First-principles data

| Formula | Symmetry | System | Method | Remark | Highest optical phonon frequency at Γ [1/cm] | measured |
|---|---|---|---|---|---|---|
| Mg2PbSnTe4 | #25 | - | PBEsol | without LO-TO splitting | 195 | - |
| CdHg3ZnTe5 | #160 | - | r²SCAN | without LO-TO splitting | 178 | - |
| Al2TeSe4 | #87 | -3% [110] uniaxial strain, lateral dimensions fixed | SOGGA | without LO-TO splitting | 404 | - |
| Ge5SSeTe3 | #8 | biaxially strained by +1% in the (001) plane | r²SCAN | without LO-TO splitting | 260 | - |
| HfZrTa2Si2 | #107 | - | PET-OMAD-S (machine-learned potential) | without LO-TO splitting | 352 | - |
| ordered GeSe0.8Te0.2 | #139 | - | PBEsol | without LO-TO splitting | 169 | - |
| LaNbAl4 | #216 | - | r²SCAN | without LO-TO splitting | 420 | - |
| RbScO2 | #194 | +1% [1-100] uniaxial strain | CAM-B3LYP | without LO-TO splitting | 620 | - |
| RhCuAs | #216 | - | AM05 | without LO-TO splitting | 244 | - |
| Ag4Zn2Ga | #65 | - | PBEsol | without LO-TO splitting | 200 | - |
| CaRhNi | #74 | - | PBEsol | without LO-TO splitting | 265 | - |
| Cs2Pd2PtSe4 | #69 | biaxially strained by +0.75% in the (010) plane | PBEsol | without LO-TO splitting | 248 | - |
| YRu2GeSi | #107 | biaxially strained by +3% in the (001) plane | r²SCAN | without LO-TO splitting | 366 | - |
| Al4PAsSb2 | #160 | [1-100], [11-20] shear strain component = +3.6% | PET-MAD-S 1.6 (machine-learned potential) | without LO-TO splitting | 422 | - |
| Hf3SiC | #63 | - | r²SCAN | without LO-TO splitting | 633 | - |
| TiNiGe | #62 | biaxially strained by -1.5% in the (001) plane | PET-OMat-S+D3(BJ) (machine-learned potential) | without LO-TO splitting | 336 | - |
| BaZn2GeGa | #107 | - | r²SCAN | without LO-TO splitting | 178 | - |
| kesterite MgCu2SnSe4 | - | [110], [001] shear strain component = +3% | PBEsol | without LO-TO splitting | 281 | - |
| TeSe3O | #1 | biaxially strained by +1% in the (010) plane | MACE-MPA-0 (machine-learned potential) | without LO-TO splitting | 529 | - |
| RbGeH2 | #5 | - | MACE-MPA-0 (machine-learned potential) | without LO-TO splitting | 1683 | - |
| ordered In0.4Ga0.6As | #44 | - | GFN1-xTB (tight binding) | without LO-TO splitting | 256 | In0.4Ga0.6As (alloy, F-43m): highest zone-centre phonon 260 cm⁻¹ (far-infrared reflectivity) |
| LaCoIrGe2 | #119 | - | PBEsol | without LO-TO splitting | 269 | - |
| YAlO3 | #74 | -3% [100] uniaxial strain, lateral dimensions fixed | r²SCAN | without LO-TO splitting | 820 | - |
| BaCaHgF6 | #44 | - | r²SCAN | without LO-TO splitting | 361 | - |